When NiMn2SnO6 (space group R3) (+3% biaxial strain in the (0001) plane) is calculated with HSE03, the calculated E_g is 0.6 eV.

We ran DFT (r2SCAN) on trigonal Hg6SSe2Te3 (space group P3m1) and found that its volume per atom is 32 Å3/atom.

When orthorhombic HfZrVN3 (space group Imm2) (-1% biaxial strain in the (001) plane) is calculated with SevenNet-l3i5 (machine-learned potential), the volume per atom is 11 Å3/atom.

When rocksalt cesium fluoride (space group Fm-3m) (+2% biaxial strain in the (001) plane) is calculated with MACE-MPA-0 (machine-learned potential), the volume per atom is 29 Å3/atom. Measurements on unstrained CsF (Fm-3m) find a volume of 27.11 Å³/atom (diffraction).

We ran DFT (PBEsol) on orthorhombic NbTiO4 (space group Cmmm) and found that its heat of formation is -2.9 eV atom⁻¹.

When purple plague (AuAl2) (space group Fm-3m) is calculated with PET-MAD-S 1.6 (machine-learned potential) (remark: without LO-TO splitting), the highest-frequency Γ mode without LO–TO splitting is 248 cm-1.

When monoclinic Zr2TiSnS8 (space group P2/m) is calculated with PBE+D3(BJ), the heat of formation is -1.3 eV atom⁻¹.

We ran DFT (PBE) on rhombohedral In4GaSb5 (space group R3m) and found that its heat of formation is -0.1 eV atom⁻¹.

When trigonal InAlSb2 (space group P3m1) (P3m1 order with 17% unlike pairs) is calculated with PET-MAD-S 1.6 (machine-learned potential), the volume per atom is 32 Å3/atom.

When hexagonal Mg3ZnSe4 (space group P-6m2) is calculated with HSE06@PBE, the calculated lowest direct bandgap is 1.566 eV.

We ran PW91 on TiW (space group Pm-3m) (+1% biaxial strain in the (001) plane, other dimensions held) and found that its DOS near E_F (about ±0.2 eV) is 1.738 states/eV per atom, its Fermi-surface average of v_F is 4.310 10⁵ m/s, its strain-induced change in total energy is 4.219 meV atom⁻¹ and its mean in-plane normal stress in the tension-positive convention is 3.851 GPa.

When rhombohedral SnGeTe2 (space group R-3m) (+1% uniaxial strain along [11-20]) is calculated with DFT (r2SCAN) (remark: doubtful: the gap is so narrow that the bands may be crossed or inverted), the calculated E_g is 0.1 eV.

When rhombohedral ZnHgSSe (space group R3m) is calculated with PET-OMat-S (machine-learned potential), the bulk modulus B_0 is 52 GPa.

When tetragonal CaMgNH (space group I-4m2) is calculated with WC, the hole eff. mass (directional harmonic avg.) is 0.992 m0.

We ran DFT (PBEsol) on tetragonal SrAg2Si2 (space group I4/mmm) (+2% biaxial strain in the (001) plane, other dimensions held) (remark: without LO-TO splitting) and found that its highest-frequency Γ mode without LO–TO splitting is 375 cm-1.

When rhombohedral BiSb3Te6 (space group R3m) (-0.5% uniaxial strain along [1-100]) is calculated with PBE+D3, the calculated E_g is 0.0 eV. As measured, unstrained BiSb3Te6 (alloy, R-3m) has a band gap of 0.17 eV (FTIR absorption edge).